First-principles data

We ran vdW-DF-C09 on monoclinic Ag2CO3 and found that its volume is 12.0 Å³ per atom. Measurements on it find a volume of 12.57 Å³/atom (diffraction).
When TiNbGe2Si2 in F222 (+2% uniaxial strain along [010]) is calculated with DFT-PBE, the volume is 15.7 Å³ per atom.
We ran DFT-PBEsol on TaAs in I4_1md (+1% biaxial strain in the (001) plane) and found that its volume is 17.2 Å³ per atom.
We ran MACE-MPA-0 (machine-learned potential) on Fe3Ni2 in Fmmm (-0.5% biaxial strain in the (001) plane) and found that its volume is 11.6 Å³ per atom.
When Mg2ZnO3 in P-3m1 (+0.5% biaxial strain in the (11-20) plane) is calculated with DFT-PBEsol, the volume is 9.5 Å³ per atom.
When Mg2Cd3O5 in R3m is calculated with DFT-PBEsol, the volume is 14.5 Å³ per atom.
We ran SevenNet-l3i5 (machine-learned potential) on NiO in P4_2/mmc (-1% uniaxial strain along [100]) and found that its volume is 11.3 Å³ per atom. Experiment gives unstrained NiO (Fm-3m) a volume of 9.08 Å³/atom (diffraction).
When wurtzite GaP is calculated with SevenNet-l3i5 (machine-learned potential), the volume is 20.9 Å³ per atom. In the lab, GaP (F-43m) shows a volume of 20.24 Å³/atom (diffraction).
We ran PET-MAD-S 1.6 (machine-learned potential) on IrCoNi2Si4 in Pm (-1.2% biaxial strain in the (001) plane) and found that its volume is 12.3 Å³ per atom.
We ran DFT-PBE on InGaTe2 in I222 (+0.75% uniaxial strain along [100]) and found that its volume is 31.0 Å³ per atom.
We ran SevenNet-l3i5+D3(BJ) (machine-learned potential) on KLiTaNbO6 in R3 and found that its volume is 12.6 Å³ per atom.
We ran SevenNet-0 (machine-learned potential) on ZrTiO4 in Pmc2_1 and found that its volume is 19.1 Å³ per atom.
When Ba2HgB2O6 in R-3m is calculated with SevenNet-l3i5+D3(BJ) (machine-learned potential), the volume is 14.4 Å³ per atom.
When Ag3Cu3Sn2 in Pmm2 (+0.75% biaxial strain in the (100) plane) is calculated with DFT (LDA), the volume is 15.7 Å³ per atom.
We ran r2SCAN+rVV10 on Cr2OSI2 in Pmm2 and found that its volume is 23.2 Å³ per atom.
We ran vdW-DF2 on MgZn3O4 in Cm and found that its volume is 13.0 Å³ per atom.